Computed values

CdCoMnSi(110) slab [P4mm, #99], film thickness 5.8 Å by LDA → calculated band gap 0.00 eV
CeCoC2 [Cc], (010) surface, thickness t = 7.8 Å by HISS → calculated band gap 0.00 eV
HgIn$_{4}$Te$_{3}$(010) slab [P2/c, #13], film thickness 8.7 Å by HSE06 → calculated band gap 0.00 eV
Au$_{2}$Nb$_{2}$Ta [Fmmm, #69] by PBEsol → calculated band gap 0.00 eV
PtTe [P42/mmc], (101) surface, 3.4 Å film by r2SCAN+SOC → calculated band gap 0.00 eV; vs expt.: bulk PtTe (R-3m): band gap 0 eV (a metal, no gap)
GeRu$_{5}$ [P2/m, #10] by PBEsol → calculated band gap 0.00 eV
Ba$_{2}$CuZn [R3m, #160] by PBEsol → calculated band gap 0.00 eV
MoW$_{5}$(110) slab [P4/mmm, #123], film thickness 6.7 Å by r2SCAN → calculated band gap 0.00 eV
InNSr(100) slab [P4/nmm, #129], film thickness 5.8 Å by HSE06 → calculated band gap 0.41 eV
Ga$_{5}$Sr(11$\bar{2}$0) slab [P6/mmm, #191], film thickness 11.4 Å by r2SCAN+SOC → calculated band gap 0.00 eV
CdS$_{2}$SeZn$_{2}$(11$\bar{2}$0) slab [R3m, #160], film thickness 3.9 Å by GW (G0W0@PBEsol) → calculated band gap 4.73 eV
Co$_{2}$Ge$_{7}$Hf$_{4}$Ni$_{2}$Si [Cm, #8] by PBEsol → calculated band gap 0.00 eV
Fe5Co3Pt2 [P4/mmm] by HSE06 → calculated band gap 0.00 eV
CuRb$_{5}$Sb$_{2}$ [R$\bar{3}$m, #166] by HSE06 → calculated band gap 1.25 eV
Cd$_{3}$K$_{2}$P$_{4}$Sn [Cm, #8] by HISS → calculated band gap 0.38 eV
Bi$_{4}$PdRh(101) slab [P4/mmm, #123], film thickness 7.7 Å by HSE12s → calculated band gap 0.00 eV
Sr2AlGeP [P21/m], (010) surface, 8.5 Å film by HSE06 → calculated band gap 0.61 eV
Ag$_{3}$AuBi$_{2}$In$_{2}$Sn$_{2}$ [P3m1, #156] by HSE06 → calculated band gap 0.00 eV
Al$_{2}$Ni$_{2}$Sc(100) slab [P4/nmm, #129], film thickness 7.6 Å by LDA → calculated band gap 0.00 eV
Cl$_{2}$Cs$_{2}$F$_{2}$Pb(100) slab [I4/mmm, #139], film thickness 4.9 Å by MS-B86bl → calculated band gap 4.49 eV
Br$_{6}$ClIMg$_{2}$Rb$_{4}$ [C2/m, #12] by GW (G0W0@HSE06) → calculated band gap 5.80 eV
Au$_{3}$Yb(001) slab [Pmmn, #59], film thickness 5.2 Å by HSE06 → calculated band gap 0.00 eV
OZn(11$\bar{2}$0) slab [R3m, #160], film thickness 8.1 Å by LDA → calculated band gap 1.51 eV; vs expt.: bulk OZn (phase not stated): band gap 3.35 eV (bulk, listed as optical band gap)
Ga$_{2}$HfY$_{2}$, film, in (100) orientation,, roughly 14 angstroms thick, using the ordered phase's crystallographic axes by HSE03 → calculated band gap 0.00 eV
Fe$_{5}$MnPt$_{4}$ [P4/m, #83] by PBEsol+DMFT → calculated band gap 0.00 eV
AgGa$_{2}$La$_{8}$ [C2/m, #12] by mBEEF → calculated band gap 0.00 eV
LaRuSn, film, in (001) orientation,, thickness: approx. 10 Å, indexing: ordered cell, substitution: Lu for outermost La by LDA → calculated band gap 0.00 eV
TiCo [Pnma], (100) surface, 5.2 Å film by PBEsol+DMFT → calculated band gap 0.00 eV; vs expt.: bulk TiCo (Pm-3m): band gap 0 eV (a metal, no gap)
Sc$_{2}$SnZn$_{2}$(100) slab [P4/mbm, #127], film thickness 10.2 Å by r2SCAN → calculated band gap 0.00 eV
Ba6Ru2N6O [R-3] by HISS (remark: doubtful) → calculated band gap 1.24 eV
m-Li$_{2}$O$_{3}$Zr by vdW-DF-cx → calculated band gap 3.78 eV; vs expt.: smallest direct gap 5.5 eV (powder, UV-vis diffuse reflectance)
Al$_{5}$PtRh$_{4}$(110) slab [P4/mmm, #123], film thickness 8.3 Å by HISS → calculated band gap 0.00 eV